Simulation summary

DFT (PBE) gives B1 Co1 [Pnma] an atomic volume of 7.7 Å³ per atom. Measurements on B1 Co1 (Pnma) find a volume of 7.86 Å³/atom (diffraction).
r2SCAN meta-GGA gives ilmenite NaBiO3 an atomic volume of 14.3 Å³ per atom. Measurements on it find a volume of 14.30 Å³/atom (diffraction).
r2SCAN meta-GGA gives Al6 Ni1 Pt3 Ru2 [Cm] an atomic volume of 13.5 Å³ per atom.
PET-OMat-S+D3(BJ) (machine-learned potential) predicts that rhombohedral Bi2Se3 has an atomic volume of 28.3 Å³ per atom. Experiment gives Bi2Se3 (R-3m) a volume of 28.38 Å³/atom (diffraction).
DFT-LDA predicts that ordered Cd0.5Zn0.5Se [P3m1] has an atomic volume of 24.2 Å³ per atom.
PET-OMat-S (machine-learned potential) gives ordered In0.25Al0.75As [P-43m] an atomic volume of 24.9 Å³ per atom.
SevenNet-l3i5 (machine-learned potential) predicts that Ba1 Cd2 Na4 Sb4 Sr1 [Pm] has an atomic volume of 31.0 Å³ per atom.
DFT-LDA gives β-CuCl an atomic volume of 18.0 Å³ per atom. Experiment gives CuCl (P63mc) a volume of 21.25 Å³/atom (diffraction).
PBE+D3(BJ) predicts that Mo2 Nb1 S8 W1 [Pmm2] has an atomic volume of 17.5 Å³ per atom.
DFT-LDA gives ordered Mg0.25Zn0.75O [P3m1] an atomic volume of 11.5 Å³ per atom.
rev-vdW-DF2 gives TaSnS2Se2 [Pm] an atomic volume of 23.9 Å³ per atom.
PET-OMAD-S (machine-learned potential) predicts that TiTaSi4 [P21/m] has an atomic volume of 14.2 Å³ per atom.
r2SCAN meta-GGA gives Al1 Ga2 In2 P5 [Cm] an atomic volume of 22.4 Å³ per atom.
DFT (PBEsol) predicts that Al1 Ni1 [R-3m] has an atomic volume of 12.2 Å³ per atom. When Al1 Ni1 (Pm-3m) is measured, the volume is 11.96 Å³/atom (diffraction).
MACE-MPA-0 (machine-learned potential) gives O7 P2 Si1 [P21/c] an atomic volume of 9.8 Å³ per atom. Experiment gives O7 P2 Si1 (P63) a volume of 11.48 Å³/atom (diffraction).
SevenNet-0 (machine-learned potential) predicts that hR3-CaSi2 has an atomic volume of 22.6 Å³ per atom. When CaSi2 (P-3m1) is measured, the volume is 22.25 Å³/atom (diffraction).